First-principles data

formula & symmetry & system & measured & method & remark & result \\
\hline
monoclinic V₉Ir & #12 & (100) surface plane, slab thickness = 12.0 Å & - & PET-OMAD-S (machine-learned potential) & - & surface energy 3.2 J/m2 \\
orthorhombic In₄Se₃S & #25 & silicon incorporated on the indium sublattice (site 4 of 4), substituted fraction x = 1/16 & - & r²SCAN+D3(BJ) & doubtful: the moment doesn't fit the electron count, so bands are partly filled on this k-mesh & net spin moment of the cell 0.555 μB; largest spin moment on one atom 0.049 μB \\
trigonal Ca₆S₂OCl₆ & #162 & - & - & MACE-MPA-0+D3(BJ) (machine-learned potential) & - & formation energy -2.6 eV/atom \\
InGaAl2P2SbAs & Cm & - & - & DFT-PBEsol & - & volume 24 Å³/atom \\
monoclinic TiPt₂Zn₂ & #12 & (001) surface plane, slab thickness = 8.8 Å & - & DFT (r2SCAN) & - & surface energy 1.4 J/m2 \\
tetragonal YbCu₂Si₂ & #139 & (100) surface plane, slab thickness = 3.9 Å & bulk YbCu2Si2 (I4/mmm): band gap 0 eV (a metal, no gap) & r²SCAN+SOC & - & computed band gap 0.0 eV \\
tetragonal PtPd₉Ag₂ & #123 & - & - & HSE12 & - & density of states within about 0.4 eV of the Fermi level 0.781 states/eV per atom \\
cubic strontium nitride hydride (Sr₂NH) & #227 & - & - & MS2 & - & formation energy -0.7 eV/atom \\
tetragonal La₃O₄At & #123 & yttrium incorporated on the lanthanum sublattice (4-fold site), substituted fraction x = 1/12 & - & DFT (r2SCAN) & - & computed widest gap near the Fermi level 3.184 eV; computed gap between filled and empty levels 3.184 eV \\
orthorhombic Ba₃Cu₂Fe₂O₅Se₂ & #69 & magnesium incorporated on the copper sublattice, substituted fraction x = 1/4 & - & DFT-PBEsol & not the ground state; doubtful: it relaxed to a cell whose proportions differ from the given one's by over 8% & density of states within about 0.4 eV of the Fermi level 0.301 states/eV per atom; spin polarisation near the Fermi level -45.77 %; net spin moment of the cell 16.05 μB; largest spin moment on one atom 3.167 μB \\
triclinic Pb₄Sn₂Se₃Te₃ & #1 & neutral lead-site vacancy (site 4 of 4), periodic cell with 24 atoms & - & DFT (r2SCAN) & - & computed widest gap near the Fermi level 0.397 eV; computed gap between filled and empty levels 0.000 eV \\
orthorhombic Ni₅Si & #65 & (010) surface plane, slab thickness = 5.1 Å & - & DFT-PBEsol & - & work function 5.0 eV \\
rhombohedral NaLi₂MoO₃F₃ & #146 & - & - & hybrid DFT (HSE06) & - & electron effective mass 4.34 m_e \\
ScSbSe2Te & P1 & - & - & HSE06+D3(BJ) & - & computed widest gap near the Fermi level 0.499 eV; computed gap between filled and empty levels 0.499 eV \\
orthorhombic Li₅NBr₂ & #71 & neutral nitrogen-on-bromine antisite, 40-atom supercell, referenced to the pure elements & - & DFT (r2SCAN) & - & formation energy 6.2 eV \\
orthorhombic Sc₂In₂GaN₅ & #71 & (010) surface plane, slab thickness = 6.8 Å & - & r²SCAN+rVV10 & - & surface energy 1.3 J/m2 \\
hexagonal Pt₂Ag₇ & #189 & - & - & DFT-PBEsol & - & volume 16 Å³/atom \\
rhombohedral HfZr₃S₈ & #166 & atomically thin sheet, 3-layer & - & HSE12 & - & electron affinity 5.1 eV \\
AsP & P21/m & - & - & MS1 & doubtful: it includes the strain energy of another functional's geometry & formation energy 0.1 eV/atom \\
tetragonal Ta₃W₅ & #123 & (110) surface plane, slab thickness = 6.8 Å & - & HISS & - & work function 5.0 eV \\
orthorhombic Ti₅Co₆Cu & #71 & (001) surface plane, slab thickness = 18.1 Å & - & DFT-PBEsol & - & work function 4.5 eV \\
Co7Ge4 & P-6m2 & neutral Co vacancy (site 2 of 4), 33-atom cell, Co-rich & - & DFT (r2SCAN) & doubtful & formation energy -0.5 eV \\
Sb4S3Te3 & P2/m & sheet, 1 layer & - & r²SCAN+D3(BJ) & - & electron affinity 4.9 eV \\
trigonal LaCu₂InO₄ & #164 & (112̄0) surface plane, slab thickness = 5.4 Å & - & HSE12s+SOC & - & electron affinity 3.1 eV \\